Computed values

Within DFT-r2SCAN, BGe3Zr5 (0001) in #193 is found to have a γ_surf of 1.9 J m-2.
Experimentally, Mg4Nb2O9 (P-3c1) has a volume of 10.79 Å³/atom (diffraction). Within DFT-r2SCAN, corundum-type Mg4Nb2O9 is found to have an atomic volume of 11 Å³ per atom.
Within DFT-r2SCAN, Ag2AlBSe4 in #82 is found to have a density of 5.41 g/cm3, an energy relative to the most stable decomposition products of 37 meV per atom and an E_coh per atom of 3.63 eV atom⁻¹.
Within the study of a defect (r²SCAN, against HSE06's band edges), Br at an interstitial site in Al2Cu2SSe3 in #5 is found to have a ΔHf of the defect at EF = E_VBM + Eg/2 in its most favorable growth limit of 3.83 eV and an interstitial formation energy at mid-gap (elemental reference) of 2.75 eV.
Within DFT-r2SCAN, Cu3Ni4O12Y in #204 is found to have a K0 of 227 GPa.
Within DFT (LDA), Cu2InMg6 (011) in #71 is found to have a workfunction of 4.2 eV.
Within band alignment in G0W0 (on r²SCAN's bands), the (010) surface of BaBe(AsO4)F in Cc is found to have an ionisation energy of the most stable surface (G₀W₀) of 9.60 eV and an EA (G0W0, most stable surface) of 1.54 eV.
The (310) surface of Zr4CoAg in P4/mcc (no spin) was studied in DFT-r2SCAN, where its γ_surf equals 1.6 J m-2.